TiW3 (P2/m), -0.75% uniaxial strain along [001]
functional: PET-MAD-S 1.6 (machine-learned potential)
atomic volume: 15.9 Å³/atom

MgCu2Te2 (P-4m2)
functional: DFT-PBE
atomic volume: 24.4 Å³/atom

K2CdZnBi2 (P-6m2)
functional: WC
atomic volume: 34.2 Å³/atom

trigonal Te
functional: SevenNet-0 (machine-learned potential)
remark: doubtful: it relaxed to a cell whose proportions differ from the given one's by over 8%
atomic volume: 32.7 Å³/atom
measured: volume 33.99 Å³/atom (diffraction)